DFT results

| compound | space group | system | theory | calculated minimum direct band gap [eV] | observed |
|---|---|---|---|---|---|
| NaLiZnPbSe4 | Pc | - | r2SCAN meta-GGA | 1.062 | - |
| La₂Hf₂O₇ | Fd3̄m | constrained to the Lu₂Hf₂O₇ lattice | DD-RSH-CAM | 7.233 | - |
| HfZr3Br8 | R3m | - | r²SCAN+D3(BJ) | 0.852 | - |
| NiAs-type MgSe | P63/mmc | - | r2SCAN meta-GGA | 3.263 | MgSe (zinc blende, F-43m): band gap 4.05 eV (300 K) |
| Cu2Al2S3Te | C2 | +2.25% biaxial strain in the (100) plane | HSE06 hybrid DFT | 2.301 | - |
| SiSe₂ | I4̄2d | pressurized to 1.5 GPa | DD-RSH-CAM | 3.514 | - |
| stannite-type Cu₂ZnSnSe₄ | - | - | HSE06 hybrid DFT | 0.621 | Cu2ZnSnSe4 (tetragonal (kesterite or stannite), I-4): band gap 0.93 eV (300 K, spectroscopic ellipsometry) |
| InGaAl₂Sb₂As₂ | Cm | - | GGA-PBEsol | 0.178 | - |